| Compound | Symmetry | Case | Theory | Remark | Result | observed |
|---|---|---|---|---|---|---|
| ordered Zr₀.₅Ti₀.₅O₂ | Cmmm | - | PBEsol | doubtful | conduction-band effective mass 0.91 m₀ | - |
| orthorhombic NbPO₅ | - | - | HSE06 | - | computed electronic band gap 3.79 eV | - |
| GeSi₂ | C2/m | +3.6% [100] uniaxial strain, lateral dimensions fixed | TPSS | - | strain energy Es 14.33 meV atom⁻¹; axial stress under uniaxial loading (tensile positive) 5.837 GPa | - |
| ordered CdSe₀.₅Te₀.₅ | R3m | biaxial ε∥ = +1%, (0001) plane | r2SCAN+rVV10 | - | frequency of the lowest Γ-point optical mode (negative values denote imaginary frequencies) 29.15 1/cm | - |
| PbSb2O6 | P-31m | +0.8% biaxial strain in the (10-10) plane | PBEsol | without LO-TO splitting | ω_max(Γ) 626 1/cm | - |
| IrTiO₄ | P2₁/c | under uniaxial strain of -1.5% in the [001] direction | PBEsol | - | DOS within ~0.4 eV of EF 0.380 states/eV per atom; strain energy Es 1.366 meV atom⁻¹; axial stress under uniaxial loading (tensile positive) -2.598 GPa | - |
| SnPb₂SeTe₂ | Cm | - | MACE-MPA-0 (machine-learned potential) | without LO-TO splitting | ω_max(Γ) 143 1/cm | - |
| W3Hf4MoSi8 | Pm | - | LDA | - | formation energy from the elements -0.44 eV/atom | - |
| Bi₂TaSbO₁₀ | P4mm | - | WC | doubtful: it relaxed to a cell whose proportions differ from the given one's by over 8% | V/N 22.4 A^3/atom | - |
| InTe | P6₃/mmc | lattice fixed to that of InSe | LDA | doubtful | G_VRH 20.36 GPa; modulus of elasticity (Hill average) 55.49 GPa; c11 90.20 GPa; c12 52.99 GPa; c13 48.24 GPa; c33 134.8 GPa | - |
| HgZnSSe | Pmm2 | biaxial ε∥ = +3%, (001) plane | PBEsol | - | strain energy Es 7.459 meV atom⁻¹; direction-averaged in-plane stress σip (positive for tension) 1.667 GPa | - |
| NbTa₂N₃ | R32 | - | LDA | - | cell length a 5.050 Å; lattice constant c 8.559 Å; ρ 13.09 g cm⁻³; avg. NN distance rNN 2.202 Å; shortest Nb–neighbor distance in the first coordination shell 2.212 Å; maximum first-shell Nb–neighbour separation r_max 2.212 Å | - |
| PbZrBa₂O₆ | I4/m | biaxial ε∥ = -0.8%, (001) plane | HSE06@PBE | - | computed electronic band gap 3.94 eV | - |
| SnHgSiO | R3m | - | r2SCAN+D3(BJ) | doubtful: it includes the strain energy of another functional's geometry | formation energy from the elements -0.18 eV/atom | - |
| SnRbBr₃ | Pm3̄m | biaxial ε∥ = -1%, (111) plane | PBE | - | computed electronic band gap 0.55 eV | - |
| ZrNb4VN6 | P3m1 | - | PBE | - | DOS within ~0.4 eV of EF 0.535 states/eV per atom | - |
| ordered Ta₀.₂Nb₀.₈N | C2/m | - | PET-OMat-S (machine-learned potential) | - | G_VRH 105.5 GPa; modulus of elasticity (Hill average) 280.9 GPa; Poisson's ratio from the Hill-averaged bulk and shear moduli 0.331; longitudinal sound speed in the polycrystalline material 6.688 km/s; transverse wave speed cT in a polycrystalline solid 3.361 km/s; Debye temperature (elastic) 503.6 K | - |
| InS | R3m | lattice fixed to that of InSe | TASK | - | computed electronic band gap 1.48 eV | unstrained InS (orthorhombic, Pnnm): band gap 1.9 eV |
| HgCu₄Zr₄Ge | Cmmm | biaxial ε∥ = +0.5%, (010) plane | PBEsol | - | cell length a 4.165 Å; b 13.05 Å; lattice constant c 6.184 Å; ρ 8.818 g cm⁻³; avg. NN distance rNN 2.609 Å; shortest Zr–neighbor distance in the first coordination shell 2.760 Å | - |
| Al₂GaN₃ | Immm | under uniaxial strain of +1.6% in the [100] direction | PBEsol | - | maximum first-shell N–neighbour separation r_max 2.109 Å; average transverse strain -0.271 % | - |
| Zn₃Mn₂Eu₂Sb | Cmcm | - | PBE+U | - | V/N 22.3 A^3/atom | - |
| Y₂OSe₂ | - | 2D slab | r2SCAN | - | electron affinity χ 4.42 eV | - |
| ordered Hg₀.₂₅Zn₀.₇₅S | P4̄m2 | biaxial ε∥ = -1.2%, (001) plane | r2SCAN | - | computed minimum vertical band gap 1.550 eV | - |
| TiNbCl6 | Fm-3m | at 4 GPa | LAK | - | DOS within ~0.2 eV of EF 0.637 states/eV per atom | - |
| YNbO4 | Cmmm | - | LAK | - | computed electronic band gap 2.75 eV | YNbO4 (C2/c): optical gap 4.3 eV (luminescence excitation spectrum) |
| Li3Ge | Fm-3m | on the lattice of In3Ge | PBEsol | - | avg. NN distance rNN 3.132 Å; mean distance d_avg of the 8 nearest atoms from the Li site 3.132 Å | - |
| Ru4PbSi3 | R3 | - | PBEsol | doubtful | c44 91.24 GPa; Poisson's ratio from the Hill-averaged bulk and shear moduli 0.311; longitudinal sound speed in the polycrystalline material 5.516 km/s; transverse wave speed cT in a polycrystalline solid 2.890 km/s; Debye temperature (elastic) 395.7 K | - |
| Mo₂S₂SeTe | P3m1 | - | PET-MAD-S 1.6+D3(BJ) (machine-learned potential) | - | frequency of the lowest Γ-point optical mode (negative values denote imaginary frequencies) 28.40 1/cm | - |
| high-temperature BaGeO₃ | - | - | MACE-MPA-0 (machine-learned potential) | - | V/N 17.8 A^3/atom | - |
| Ag3In3Sn2 | Pmm2 | - | PBE | - | computed electronic band gap 0.00 eV | - |
| AlB₂ | P6/mmm | - | r2SCAN | without LO-TO splitting | ω_max(Γ) 1005 1/cm | highest zone-centre phonon 980 cm⁻¹ (hexagonal AlB2-type, Raman scattering) |
| Cd₂CaAs₂ | P3̄m1 | - | MACE-MPA-0 (machine-learned potential) | without LO-TO splitting | ω_max(Γ) 161 1/cm | - |